Relaxed structures from a DFT study of S on O's site in La2O3 (Ia-3)

They can include metastable forms and reference structures, such as a clean host or a free molecule. Learned potentials proposed many of the starting structures, and made any amorphous part.

A periodic cell (La32O47S), relaxed in r2SCAN with forces of up to 0.34 eV/Å left:
80
Lattice="0 0 -11.3787 0 11.3787 0 11.3787 0 0" pbc="T T T"
La -0.001 -0.001 -11.362
La 2.842 3.184 -11.358
La 5.686 5.688 -11.373
La 8.514 8.219 -11.371
La 8.485 2.5 -11.347
La 11.369 5.757 -11.327
O 4.118 1.46 -10.253
O 7.259 4.222 -10.193
O 1.583 7.177 -10.221
O 9.793 9.912 -10.233
O 4.547 9.743 -9.966
O 10.204 1.591 -9.915
O 1.138 4.115 -9.915
O 6.856 7.241 -9.905
O 7.136 1.149 -9.819
O 4.221 4.528 -9.782
O 9.904 6.86 -9.762
O 1.467 10.19 -9.806
La 5.717 2.846 -8.888
La 11.377 8.511 -8.873
La 3.219 11.336 -8.589
La 8.822 11.362 -8.566
La 2.514 5.719 -8.544
La 8.226 5.654 -8.511
La 0.017 2.817 -8.192
La 5.69 8.502 -8.215
O 1.525 1.125 -7.425
O 4.241 6.828 -7.268
O 7.138 10.182 -7.287
O 4.657 1.497 -7.236
O 9.942 4.497 -7.203
O 10.144 9.71 -7.225
O 6.88 4.062 -7.124
O 1.151 7.279 -7.122
O 9.785 1.381 -6.9
O 1.661 4.245 -6.92
O 7.292 7.124 -6.866
O 4.108 9.877 -6.864
La 3.079 2.615 -5.912
La 0.014 11.187 -5.907
La 5.737 5.689 -5.678
La 2.867 8.175 -5.681
La 8.523 8.822 -5.693
La 5.702 11.325 -5.685
La 8.594 3.135 -5.63
La 0.045 5.61 -5.616
O 4.159 4.236 -4.569
O 7.284 1.435 -4.518
O 9.824 7.153 -4.543
O 1.616 9.925 -4.539
S 0.924 1.934 -4.424
O 4.228 1.167 -4.169
O 4.548 7.258 -4.22
O 6.868 9.763 -4.221
O 9.937 10.198 -4.186
O 10.128 4.2 -4.085
O 7.15 4.513 -4.088
O 1.478 6.844 -4.081
La 5.691 2.824 -3.181
La 0.007 8.547 -3.19
La 8.249 11.369 -2.862
La 2.528 0.014 -2.844
La 3.182 5.665 -2.848
La 8.817 5.754 -2.841
La 5.679 8.53 -2.522
La 11.233 3.004 -2.21
O 7.111 6.879 -1.563
O 4.213 10.234 -1.622
O 9.863 1.164 -1.509
O 6.838 1.567 -1.478
O 4.525 4.093 -1.466
O 1.457 4.621 -1.499
O 10.206 7.335 -1.451
O 1.169 9.825 -1.487
O 4.091 7.141 -1.162
O 7.277 9.92 -1.177
O 1.56 1.489 -1.141
O 9.67 4.343 -1.039
La 2.833 8.86 -0.031
La 5.686 11.373 -0.033

A periodic cell (La32O47S, charge +2), relaxed in r2SCAN with forces of up to 0.26 eV/Å left:
80
Lattice="0 0 -11.3787 0 11.3787 0 11.3787 0 0" pbc="T T T"
La 8.543 8.188 -11.371
La 5.678 11.363 -11.362
La 8.499 2.475 -11.327
La 2.895 3.166 -11.346
La 0.01 5.717 -11.307
La 2.86 8.826 -11.342
La 0.009 11.303 -11.329
O 4.089 1.438 -10.188
O 7.292 4.205 -10.193
O 1.567 7.175 -10.214
O 9.827 9.866 -10.235
O 10.246 1.552 -9.927
O 1.166 4.069 -9.927
O 6.861 7.251 -9.92
O 4.509 9.802 -9.887
O 7.13 1.136 -9.806
O 4.263 4.51 -9.818
O 9.92 6.841 -9.757
O 1.462 10.216 -9.731
La 5.705 2.833 -8.875
La 0 8.511 -8.846
La 2.597 5.727 -8.583
La 8.793 11.303 -8.583
La 8.224 5.671 -8.522
La 3.168 11.357 -8.504
La 0.006 2.824 -8.182
La 5.694 8.516 -8.208
O 4.566 1.589 -7.157
O 9.938 4.494 -7.232
O 4.253 6.863 -7.232
O 7.124 10.177 -7.231
O 1.452 1.193 -7.067
O 6.845 4.068 -7.135
O 1.18 7.29 -7.129
O 10.185 9.731 -7.131
O 9.648 1.338 -6.987
O 1.758 4.298 -6.996
O 7.284 7.125 -6.853
O 4.097 9.913 -6.843
La 3.006 2.639 -5.817
La 8.46 3.063 -5.764
La 0.102 5.726 -5.762
La 11.244 11.248 -5.786
La 5.732 5.707 -5.654
La 2.871 8.217 -5.672
La 8.487 8.8 -5.66
La 5.67 11.334 -5.666
S 0.053 2.799 -4.893
O 7.236 1.427 -4.527
O 4.157 4.248 -4.523
O 9.823 7.068 -4.53
O 1.552 9.999 -4.518
O 10.355 3.897 -4.154
O 4.534 7.278 -4.205
O 6.834 9.773 -4.2
O 4.095 1.21 -4.123
O 7.238 4.471 -4.11
O 1.476 6.845 -4.116
O 9.897 10.182 -4.112
La 5.694 2.833 -3.16
La 0.004 8.51 -3.17
La 3.183 5.687 -2.824
La 8.855 5.703 -2.815
La 2.594 11.26 -2.781
La 8.199 11.359 -2.825
La 5.707 8.495 -2.499
La 11.364 2.846 -2.094
O 7.195 6.813 -1.619
O 4.225 10.194 -1.599
O 9.907 1.107 -1.508
O 6.835 1.555 -1.456
O 4.54 4.094 -1.466
O 1.48 4.55 -1.505
O 10.218 7.258 -1.463
O 1.206 9.741 -1.446
O 1.63 1.415 -1.214
O 9.771 4.23 -1.105
O 4.123 7.132 -1.133
O 7.269 9.899 -1.142
La 5.726 5.662 -0.01

A periodic cell (La32O47S, charge +4), relaxed in r2SCAN:
80
Lattice="0 0 -11.3787 0 11.3787 0 11.3787 0 0" pbc="T T T"
La 5.692 0.017 -11.319
La 8.517 2.571 -11.347
La 0.02 5.731 -11.311
La 2.956 8.774 -11.291
La 0.123 11.3 -11.31
O 9.85 9.943 -10.256
O 4.093 1.487 -10.243
O 7.35 4.217 -10.245
O 1.599 7.145 -10.172
O 10.254 1.574 -10.026
O 1.191 4.106 -9.922
O 6.855 7.277 -9.923
O 4.568 9.865 -9.87
O 7.183 1.218 -9.813
O 4.25 4.535 -9.821
O 9.921 6.867 -9.784
O 1.458 10.263 -9.726
La 5.72 2.9 -8.879
La 0.012 8.497 -8.873
La 3.198 0.038 -8.562
La 8.836 0.014 -8.602
La 2.559 5.7 -8.526
La 8.222 5.706 -8.537
La 0.004 2.901 -8.234
La 5.689 8.54 -8.227
O 9.918 4.527 -7.286
O 4.244 6.881 -7.259
O 7.142 10.24 -7.293
O 1.503 1.241 -7.19
O 4.545 1.665 -7.18
O 6.876 4.127 -7.153
O 10.193 9.765 -7.155
O 1.191 7.324 -7.145
O 9.847 1.417 -6.888
O 4.072 9.963 -6.866
O 1.576 4.26 -6.847
O 7.324 7.201 -6.844
La 0.066 11.272 -6.018
La 5.646 0.014 -5.758
La 2.995 2.646 -5.826
La 8.544 3.165 -5.708
La 5.726 5.733 -5.698
La 11.368 5.767 -5.75
La 2.876 8.233 -5.703
La 8.464 8.845 -5.743
O 7.145 1.498 -4.571
O 4.132 4.28 -4.569
O 9.814 7.29 -4.486
O 1.511 10.024 -4.499
O 10.315 4.127 -4.274
O 6.841 9.816 -4.258
O 4.05 1.237 -4.158
O 4.54 7.312 -4.231
O 7.193 4.542 -4.122
O 1.463 6.883 -4.097
O 10.02 10.605 -3.901
La 5.647 2.923 -3.202
La 0.106 8.453 -3.065
S 11.001 0.17 -3.016
La 7.834 0.035 -2.862
La 3.211 5.749 -2.856
La 8.866 5.742 -2.871
La 2.653 11.252 -2.751
La 0.066 3.151 -2.51
La 5.717 8.488 -2.504
O 10.03 1.003 -2.022
O 1.486 4.64 -1.571
O 7.198 6.846 -1.595
O 4.309 10.223 -1.575
O 6.863 1.636 -1.466
O 4.518 4.13 -1.485
O 1.536 1.49 -1.369
O 10.24 7.26 -1.447
O 1.363 9.612 -1.329
O 9.876 4.164 -1.218
O 4.173 7.147 -1.167
O 7.253 9.933 -1.146
La 2.874 3.2 -0.009
La 5.724 5.686 -0.016
La 8.538 8.222 0.001

A periodic cell (La32O47S, charge -1, atomic moments summing to 0.4 μB), relaxed in r2SCAN:
80
Lattice="0 0 -11.3787 0 11.3787 0 11.3787 0 0" pbc="T T T"
La 2.849 3.194 -11.373
La 8.521 8.221 -11.37
La 0.001 11.377 -11.354
La 8.461 2.503 -11.318
La 0.004 5.753 -11.316
O 4.099 1.472 -10.246
O 7.252 4.236 -10.187
O 1.598 7.164 -10.219
O 9.798 9.913 -10.23
O 4.548 9.756 -9.97
O 10.194 1.587 -9.913
O 1.143 4.096 -9.913
O 4.22 4.57 -9.896
O 6.869 7.251 -9.918
O 7.125 1.141 -9.803
O 9.921 6.864 -9.761
O 1.471 10.182 -9.81
La 0.023 8.498 -8.862
La 5.659 2.91 -8.836
La 3.221 11.338 -8.575
La 8.813 11.362 -8.559
La 2.577 5.653 -8.496
La 8.241 5.657 -8.507
La 0.016 2.821 -8.183
La 5.697 8.511 -8.225
O 1.515 1.115 -7.441
O 4.232 6.914 -7.288
O 7.15 10.173 -7.276
O 4.673 1.437 -7.233
O 9.949 4.507 -7.201
O 10.156 9.707 -7.215
O 6.979 4.043 -7.139
O 1.157 7.272 -7.113
O 9.786 1.375 -6.899
O 1.571 4.244 -6.897
O 7.278 7.112 -6.882
O 4.112 9.885 -6.854
La 3.107 2.659 -5.945
La 0.015 11.204 -5.895
La 5.662 5.607 -5.762
La 2.867 8.19 -5.687
La 8.517 8.803 -5.697
La 5.704 11.325 -5.684
La 8.601 3.13 -5.629
La 0.045 5.61 -5.611
O 7.294 1.426 -4.508
O 4.137 4.221 -4.492
O 9.815 7.157 -4.531
O 1.61 9.938 -4.532
S 0.929 1.953 -4.437
O 4.24 1.157 -4.159
O 4.528 7.249 -4.233
O 6.878 9.756 -4.218
O 9.934 10.197 -4.18
O 10.124 4.205 -4.079
O 7.141 4.496 -4.104
O 1.472 6.857 -4.072
La 5.691 2.825 -3.178
La 0.005 8.546 -3.184
La 2.526 0.029 -2.851
La 8.246 11.367 -2.856
La 3.177 5.663 -2.849
La 8.806 5.745 -2.85
La 5.676 8.53 -2.539
La 11.232 2.99 -2.23
O 7.122 6.897 -1.583
O 4.209 10.239 -1.627
O 9.857 1.162 -1.498
O 6.84 1.569 -1.466
O 4.536 4.095 -1.476
O 1.445 4.616 -1.502
O 1.168 9.823 -1.48
O 10.21 7.331 -1.45
O 4.098 7.152 -1.18
O 7.276 9.924 -1.169
O 1.552 1.486 -1.147
O 9.671 4.328 -1.038
La 5.68 0.009 -0.023
La 5.695 5.694 -0.014
La 2.84 8.85 -0.025

A periodic cell (La32O47S, charge +1, atomic moments summing to 0.8 μB), relaxed in r2SCAN with forces of up to 0.17 eV/Å left:
80
Lattice="0 0 -11.3787 0 11.3787 0 11.3787 0 0" pbc="T T T"
La 2.877 3.186 -11.356
La 8.534 8.205 -11.369
La 8.489 2.487 -11.333
La 0.002 5.746 -11.316
La 0.008 11.341 -11.346
O 4.104 1.451 -10.232
O 7.281 4.217 -10.193
O 1.579 7.186 -10.227
O 9.823 9.89 -10.244
O 10.235 1.576 -9.93
O 1.152 4.091 -9.932
O 6.869 7.242 -9.913
O 4.544 9.766 -9.943
O 7.128 1.139 -9.821
O 4.254 4.517 -9.807
O 9.919 6.859 -9.755
O 1.477 10.198 -9.788
La 5.721 2.84 -8.881
La 0.012 8.513 -8.858
La 2.568 5.727 -8.58
La 3.2 11.343 -8.553
La 8.809 11.335 -8.587
La 8.233 5.664 -8.511
La 0.025 2.815 -8.182
La 5.7 8.505 -8.219
O 1.511 1.113 -7.298
O 4.251 6.852 -7.253
O 7.133 10.182 -7.261
O 4.608 1.554 -7.195
O 9.961 4.498 -7.217
O 10.174 9.732 -7.181
O 6.882 4.065 -7.131
O 1.172 7.273 -7.125
O 9.686 1.36 -6.974
O 1.753 4.277 -6.991
O 7.294 7.128 -6.858
O 4.118 9.894 -6.856
La 3.02 2.61 -5.864
La 11.31 11.233 -5.853
La 8.56 3.104 -5.69
La 0.097 5.634 -5.676
La 5.738 5.689 -5.676
La 2.868 8.202 -5.686
La 8.515 8.815 -5.679
La 5.693 11.338 -5.686
S 0.322 2.534 -4.836
O 4.141 4.236 -4.561
O 7.256 1.438 -4.524
O 9.835 7.12 -4.542
O 1.581 9.997 -4.541
O 4.112 1.195 -4.161
O 4.546 7.269 -4.218
O 6.856 9.772 -4.218
O 9.926 10.206 -4.154
O 10.166 4.149 -4.064
O 7.175 4.498 -4.091
O 1.489 6.856 -4.099
La 5.683 2.829 -3.185
La 0.006 8.527 -3.189
La 3.187 5.679 -2.836
La 8.836 5.737 -2.823
La 2.564 11.321 -2.805
La 8.221 11.37 -2.847
La 5.7 8.517 -2.514
La 11.298 2.935 -2.15
O 7.154 6.851 -1.591
O 4.211 10.228 -1.636
O 9.887 1.135 -1.51
O 6.837 1.569 -1.477
O 4.539 4.097 -1.473
O 1.474 4.595 -1.501
O 10.212 7.306 -1.462
O 1.188 9.787 -1.474
O 1.596 1.467 -1.226
O 4.116 7.141 -1.157
O 7.277 9.913 -1.161
O 9.728 4.285 -1.059
La 5.708 5.678 0
La 2.853 8.845 -0.005
La 5.683 11.374 -0.02

A periodic cell (La32O47S, charge +3, atomic moments summing to 0.8 μB), relaxed in r2SCAN with forces of up to 0.12 eV/Å left:
80
Lattice="0 0 -11.3787 0 11.3787 0 11.3787 0 0" pbc="T T T"
La 2.89 3.17 -11.352
La 8.524 8.199 -11.37
La 5.696 11.359 -11.362
La 8.505 2.477 -11.331
La 0.004 5.711 -11.321
La 2.866 8.825 -11.34
La 0.005 11.315 -11.326
O 4.091 1.441 -10.203
O 7.288 4.208 -10.215
O 1.577 7.157 -10.216
O 9.788 9.897 -10.213
O 10.242 1.56 -9.88
O 1.169 4.079 -9.906
O 6.847 7.266 -9.927
O 4.509 9.809 -9.89
O 7.15 1.133 -9.796
O 4.245 4.518 -9.819
O 9.914 6.839 -9.773
O 1.454 10.225 -9.734
La 5.694 2.837 -8.906
La 11.374 8.51 -8.886
La 2.589 5.724 -8.576
La 8.812 11.323 -8.561
La 8.199 5.689 -8.543
La 3.176 11.359 -8.521
La 0.015 2.855 -8.181
La 5.691 8.527 -8.215
O 4.583 1.585 -7.165
O 6.786 4.094 -7.157
O 9.894 4.495 -7.248
O 4.249 6.867 -7.243
O 7.136 10.192 -7.236
O 1.171 7.326 -7.15
O 10.19 9.715 -7.149
O 1.463 1.214 -7.034
O 9.696 1.339 -6.869
O 1.72 4.335 -6.922
O 7.283 7.139 -6.854
O 4.09 9.918 -6.849
La 3.061 2.633 -5.814
La 8.348 3.098 -5.796
La 0.051 5.812 -5.813
La 11.325 11.134 -5.791
La 5.709 5.738 -5.662
La 2.882 8.211 -5.675
La 8.48 8.81 -5.66
La 5.67 11.319 -5.665
S 0.014 2.757 -5.084
O 7.211 1.438 -4.531
O 4.17 4.255 -4.513
O 9.8 7.062 -4.517
O 1.585 9.969 -4.492
O 10.394 3.788 -4.278
O 4.525 7.283 -4.202
O 6.843 9.777 -4.204
O 4.079 1.222 -4.125
O 7.249 4.47 -4.125
O 1.445 6.84 -4.135
O 9.928 10.176 -4.111
La 5.689 2.839 -3.14
La 0.003 8.498 -3.131
La 3.166 5.692 -2.832
La 8.834 5.708 -2.795
La 2.607 11.261 -2.76
La 8.207 11.364 -2.835
La 5.702 8.508 -2.499
La 11.372 2.827 -2.171
O 7.183 6.816 -1.622
O 4.231 10.198 -1.586
O 9.923 1.121 -1.514
O 6.849 1.561 -1.454
O 4.527 4.104 -1.465
O 1.458 4.522 -1.526
O 10.201 7.251 -1.452
O 1.198 9.75 -1.429
O 1.609 1.424 -1.219
O 9.801 4.199 -1.153
O 7.278 9.906 -1.159
O 4.113 7.137 -1.148
La 5.705 5.672 -0.006

A periodic cell (La32O47S, charge +6), relaxed in r2SCAN with forces of up to 0.17 eV/Å left:
80
Lattice="0 0 -11.3787 0 11.3787 0 11.3787 0 0" pbc="T T T"
La 2.923 3.223 -11.377
La 5.666 0.019 -11.311
La 8.44 2.59 -11.326
La 0.013 5.689 -11.289
La 3.002 8.754 -11.238
La 0.128 0.209 -11.032
O 4.085 1.465 -10.222
O 7.34 4.237 -10.243
O 1.601 7.165 -10.217
O 9.899 10.054 -10.213
O 10.168 1.679 -9.931
O 1.206 4.078 -9.919
O 6.912 7.309 -9.944
O 4.535 9.768 -9.905
O 7.145 1.187 -9.81
O 4.275 4.559 -9.816
O 9.938 6.907 -9.802
O 1.52 10.227 -9.841
La 5.724 2.909 -8.872
La 0.016 8.508 -8.879
La 3.226 0.016 -8.535
La 8.802 0.025 -8.532
La 2.578 5.707 -8.547
La 8.254 5.714 -8.548
La 0.026 2.906 -8.193
La 5.721 8.511 -8.236
O 9.937 4.511 -7.301
O 4.27 6.865 -7.278
O 7.152 10.218 -7.275
O 1.522 1.186 -7.184
O 4.574 1.631 -7.2
O 6.895 4.122 -7.164
O 1.204 7.321 -7.172
O 10.214 9.767 -7.105
O 1.608 4.25 -6.875
O 7.33 7.186 -6.86
O 4.104 9.942 -6.874
O 9.883 1.392 -6.827
La 0.093 11.244 -5.976
La 3.06 2.682 -5.887
La 5.668 0.006 -5.767
La 0.015 5.71 -5.807
La 8.44 8.808 -5.763
La 8.552 3.156 -5.701
La 5.752 5.713 -5.709
La 2.913 8.199 -5.715
O 7.161 1.48 -4.558
O 4.165 4.263 -4.573
O 9.824 7.25 -4.496
O 1.57 9.973 -4.437
O 10.341 4.099 -4.278
O 6.854 9.809 -4.25
O 4.068 1.253 -4.178
O 1.514 6.761 -4.166
O 4.567 7.283 -4.231
O 7.214 4.532 -4.112
O 10.105 10.569 -3.733
La 5.68 2.936 -3.199
La 0.079 8.216 -3.22
La 2.721 0.006 -2.852
La 7.84 0.023 -2.852
La 3.249 5.716 -2.854
La 8.839 5.685 -2.85
S 11.033 0.029 -2.836
La 0.101 3.151 -2.498
La 5.692 8.479 -2.512
O 10.104 0.869 -1.949
O 0.26 10.388 -1.874
O 1.495 4.645 -1.565
O 7.226 6.877 -1.602
O 6.833 1.599 -1.458
O 4.568 4.15 -1.482
O 10.313 7.234 -1.465
O 4.089 10.174 -1.549
O 1.596 1.512 -1.355
O 9.871 4.111 -1.222
O 4.161 7.172 -1.131
O 7.171 9.934 -1.15
La 5.753 5.714 -0.003
La 8.581 8.271 -0.016

A periodic cell (La32O47S, charge +5, atomic moments summing to 0.8 μB), relaxed in r2SCAN with forces of up to 0.31 eV/Å left:
80
Lattice="0 0 -11.3787 0 11.3787 0 11.3787 0 0" pbc="T T T"
La 5.685 0.002 -11.315
La 8.479 2.587 -11.332
La 0.001 5.716 -11.292
La 2.895 8.815 -11.329
La 0.133 0.007 -11.19
O 4.079 1.469 -10.257
O 7.324 4.227 -10.255
O 1.59 7.162 -10.205
O 9.852 9.978 -10.248
O 10.217 1.611 -9.995
O 1.192 4.096 -9.927
O 6.871 7.292 -9.935
O 4.514 9.81 -9.911
O 7.16 1.212 -9.808
O 4.239 4.539 -9.831
O 9.914 6.876 -9.788
O 1.464 10.257 -9.713
La 5.704 2.906 -8.885
La 0.005 8.492 -8.881
La 3.215 0.025 -8.553
La 8.814 0.016 -8.58
La 8.214 5.701 -8.553
La 2.558 5.709 -8.543
La 0.004 2.906 -8.224
La 5.681 8.526 -8.246
O 9.914 4.521 -7.297
O 4.241 6.876 -7.269
O 7.134 10.223 -7.299
O 1.514 1.227 -7.202
O 4.558 1.651 -7.194
O 6.875 4.117 -7.163
O 1.188 7.323 -7.159
O 10.184 9.749 -7.151
O 9.866 1.393 -6.857
O 1.582 4.258 -6.862
O 7.313 7.186 -6.862
O 4.08 9.95 -6.868
La 0.098 11.235 -6.065
La 5.654 0.01 -5.768
La 3.019 2.657 -5.849
La 11.37 5.747 -5.777
La 8.442 8.811 -5.762
La 8.542 3.158 -5.714
La 5.722 5.72 -5.711
La 2.885 8.216 -5.717
O 7.164 1.48 -4.56
O 4.141 4.271 -4.569
O 9.818 7.282 -4.487
O 1.505 10.025 -4.485
O 10.314 4.117 -4.284
O 6.854 9.812 -4.256
O 4.066 1.243 -4.173
O 4.544 7.305 -4.24
O 7.193 4.534 -4.132
O 1.477 6.834 -4.125
O 10.105 10.563 -3.799
La 5.661 2.926 -3.203
La 0.116 8.35 -3.098
S 11.039 0.144 -2.989
La 7.827 0.019 -2.857
La 3.228 5.742 -2.862
La 8.842 5.726 -2.87
La 2.682 11.291 -2.786
La 0.091 3.193 -2.512
La 5.701 8.478 -2.508
O 10.104 0.898 -1.995
O 1.488 4.664 -1.565
O 7.188 6.851 -1.598
O 4.262 10.214 -1.575
O 6.863 1.61 -1.467
O 4.528 4.139 -1.486
O 10.246 7.229 -1.458
O 1.516 1.507 -1.415
O 1.19 9.766 -1.384
O 9.873 4.133 -1.229
O 4.132 7.178 -1.158
O 7.234 9.929 -1.157
La 2.887 3.208 -0.008
La 5.708 5.715 -0.009
La 8.549 8.229 -0.009

A periodic cell (La64O95S), relaxed in r2SCAN:
160
Lattice="-11.3787 -11.3787 0 -11.3787 0 -11.3787 0 -11.3787 -11.3787" pbc="T T T"
O -12.95 -12.828 -21.633
O -15.923 -15.48 -21.293
O -18.54 -18.234 -21.182
La -13.929 -11.382 -19.958
La -14.563 -17.061 -19.916
La -17.086 -14.214 -19.592
La -11.339 -8.569 -19.581
O -9.846 -10.268 -18.799
O -18.526 -15.903 -18.655
O -15.63 -12.536 -18.664
O -18.096 -21.26 -18.613
O -12.607 -13.044 -18.607
O -15.925 -18.652 -18.532
O -21.082 -18.522 -18.31
O -12.962 -9.991 -18.291
O -15.486 -15.603 -18.244
La -19.676 -20.145 -17.29
La -11.363 -11.561 -17.283
La -14.228 -19.586 -17.07
La -11.381 -17.052 -17.076
La -17.04 -17.04 -17.062
La -19.913 -14.566 -17.067
La -14.25 -13.908 -17.079
La -11.314 -5.778 -16.992
O -15.474 -21.313 -15.91
O -18.593 -18.518 -15.944
O -12.965 -15.602 -15.914
O -9.764 -12.823 -15.915
O -15.472 -9.929 -15.896
S -10.467 -9.428 -15.812
O -12.529 -18.65 -15.617
O -18.215 -15.484 -15.6
O -15.903 -12.965 -15.607
O -12.821 -12.556 -15.563
O -15.588 -18.234 -15.479
O -21.265 -15.923 -15.461
O -9.913 -15.897 -15.485
O -7.151 -10.212 -15.546
O -12.631 -7.177 -15.46
La -17.057 -19.928 -14.566
La -11.372 -14.208 -14.564
La -19.567 -17.091 -14.221
La -13.879 -17.068 -14.227
La -14.51 -11.381 -14.243
La -8.855 -11.354 -14.215
La -3.16 -11.388 -14.221
La -13.934 -5.63 -14.219
La -11.37 -19.912 -13.906
La -17.046 -14.235 -13.898
La -5.703 -14.211 -13.896
La -11.513 -8.379 -13.601
O -12.83 -21.598 -12.974
O -9.908 -18.231 -12.976
O -15.588 -15.923 -12.957
O -18.514 -12.556 -12.982
O -7.175 -12.503 -12.987
O -21.576 -12.965 -12.851
O -10.22 -12.929 -12.856
O -12.892 -10.21 -12.878
O -4.522 -9.794 -12.854
O -9.918 -6.757 -12.871
O -12.524 -15.471 -12.847
O -15.915 -9.814 -12.849
O -6.844 -7.295 -12.844
O -12.553 -4.053 -12.825
O -15.445 -12.854 -12.56
O -12.957 -18.53 -12.548
O -18.628 -15.629 -12.544
O -7.295 -15.591 -12.542
O -4.126 -12.824 -12.531
O -9.816 -9.884 -12.508
O -13.071 -7.051 -12.413
La -8.533 -19.592 -11.387
La -17.04 -17.084 -11.374
La -11.37 -17.074 -11.387
La -5.707 -17.051 -11.381
La -14.21 -14.568 -11.369
La -19.893 -13.915 -11.405
La -8.55 -13.879 -11.387
La -22.736 -11.373 -11.385
La -17.046 -11.407 -11.407
La -11.385 -11.383 -11.354
La -5.706 -11.356 -11.389
La -2.833 -8.862 -11.389
La -8.526 -8.182 -11.351
La -14.245 -3.146 -11.374
La -14.28 -8.881 -11.335
La -11.387 -5.615 -11.325
O -18.628 -9.932 -10.267
O -9.803 -15.587 -10.238
O -12.961 -12.856 -10.2
O -7.276 -9.903 -10.208
O -4.083 -7.165 -10.201
O -15.514 -7.145 -10.207
O -9.775 -4.223 -10.203
O -18.189 -13.017 -9.951
O -10.226 -18.657 -9.939
O -15.878 -15.522 -9.905
O -6.858 -12.956 -9.931
O -12.544 -9.792 -9.899
O -1.158 -9.79 -9.934
O -10.227 -7.259 -9.896
O -12.828 -15.932 -9.786
O -9.92 -12.546 -9.783
O -15.598 -10.239 -9.799
O -4.238 -10.22 -9.818
O -7.132 -6.848 -9.776
O -12.855 -4.496 -9.772
O -9.89 -1.184 -9.821
La -17.05 -8.536 -8.905
La -11.367 -2.846 -8.895
La -11.378 -14.245 -8.844
La -5.668 -8.54 -8.845
La -8.862 -17.046 -8.563
La -19.525 -11.425 -8.588
La -13.888 -11.393 -8.519
La -8.207 -11.374 -8.531
La -8.848 -5.692 -8.518
La -3.127 -5.729 -8.504
La -11.383 -8.529 -8.198
La -5.661 -2.886 -8.208
O -15.581 -12.581 -7.273
O -9.916 -10.214 -7.277
O -12.851 -6.84 -7.278
O -7.132 -4.558 -7.265
O -1.412 -6.892 -7.202
O -10.204 -4.077 -7.151
O -10.227 -15.509 -7.13
O -12.523 -12.96 -7.149
O -6.848 -9.793 -7.149
O -4.473 -7.318 -7.126
O -7.246 -1.503 -6.864
O -7.284 -12.841 -6.849
O -12.964 -9.917 -6.841
O -9.796 -7.142 -6.84
O -4.079 -4.26 -6.845
La -14.186 -13.922 -5.69
La -11.372 -11.38 -5.687
La -5.688 -11.378 -5.688
La -8.535 -8.864 -5.687
La -5.662 -5.725 -5.685
La -8.499 -3.187 -5.685
La -5.664 -0.054 -5.688
La -2.775 -8.243 -5.629
O -9.787 -12.847 -4.535
O -7.272 -7.161 -4.533
O -1.539 -4.226 -4.538
O -10.214 -9.799 -4.23
O -6.827 -4.119 -4.226
O -4.501 -1.615 -4.222
O -12.829 -12.542 -4.103
O -7.151 -10.22 -4.111
O -4.236 -6.857 -4.089
La -11.364 -14.227 -3.176
La -5.684 -8.541 -3.172
La -8.852 -11.384 -2.854
La -8.201 -5.694 -2.854
O -4.266 -4.487 -1.571
O -6.844 -7.265 -1.466
O -9.784 -9.916 -1.177
